[GGA-PBE] Hf₂MgN₃I (110) (P4/mmm), thickness t = 11.2 Å: near-Fermi-level density of states (DOS, window half-width ≈ 0.2 eV) = 0.291 states/eV per atom
[GGA-PBEsol] hcp Ag (P63/mmc), (10-10) surface, 9.9 Å film: specific surface energy = 0.99 J m-2 [experiment: Ag (Fm-3m): mean surface energy = 1.14 J/m²]
[HSE06] SiGe3 (Imm2): calculated energy gap = 0.70 eV
[PET-OMAD-S (machine-learned potential)] CuAuSb₂ (10-10) (P-3m1), thickness t = 7.4 Å: specific surface energy = 0.47 J m-2
[GGA-PBEsol] PdTe2, (10-10) film, about 11 Å thick: E_vac − EF = 4.89 eV
[GGA-PBE] BiLi₅ (R32): unit cell dimension a = 5.246 angstrom, cell parameter along the c axis = 14.95 angstrom, ρ_calc = 3.407 g cm⁻³, average nearest-neighbor distance = 2.952 angstrom, shortest interatomic distance d_min = 2.937 angstrom
[PBEsol+D3(BJ)] phenacite-type Ge₃N₄, neutral copper at an interstitial site (Cuᵢ), in the nitrogen-rich limit, using a cell of 28 atoms (remark: doubtful: it includes the strain energy of another functional's geometry): defect formation energy = 2.98 eV
[GGA-PBEsol] GaAl₃Pb₂O₈ (P1) (remark: doubtful): electron effective mass = 1.01 mₑ
[PET-MAD-S 1.6+D3(BJ) (machine-learned potential)] ordered W₀.₅Mo₀.₅Se₂ (Pmma), two-dimensional (2D) nanosheet, 4 monolayers: cleavage energy Ecl = 0.48 J m-2
[PBE+D3(BJ)] hexagonal GaN, neutral vacancy on the gallium sublattice (VGa), calculated in a cell of 36 atoms: calculated largest gap near EF = 1.107 eV, calculated E_LUMO − E_HOMO = 0.177 eV [experiment: undoped GaN (wurtzite, P63mc): band gap = 3.4 eV (optical)]
[PBE0@PBE] zincblende SiC (110), slab thickness 9.3 Å, H-passivated: electron affinity (EA) = 2.47 eV
[GFN1-xTB (tight binding)] Al₄PAs₂Sb (Cmmm): volume = 17.0 Å3/atom
[GGA-PBEsol] ordered Ga₀.₅Al₀.₅P (R3m), neutral vacancy on the phosphorus sublattice (VP) (next to 1 Al and 3 Ga), calculated in a cell of 28 atoms (remark: doubtful: the moment doesn't fit the electron count, so bands are partly filled on this k-mesh): net μ_spin per cell = 0.820 Bohr magnetons, maximum local spin moment = 0.071 Bohr magnetons
[GGA-PBEsol] Cu₂O (111) (Pn-3m), thickness t = 4.9 Å: average nearest-neighbor distance = 1.819 angstrom, slab thickness between the outermost nuclei = 3.896 angstrom, shortest interatomic distance d_min = 1.798 angstrom
[GGA-PBEsol] ordered W₀.₅Mo₀.₅Si₂ (110) (Cmme), thickness t = 5.9 Å: E_vac − EF = 4.92 eV
[r²SCAN+SOC] NbHfO₄ (Pmmn) (remark: doubtful): near-Fermi-level density of states (DOS, window half-width ≈ 0.4 eV) = 0.509 states/eV per atom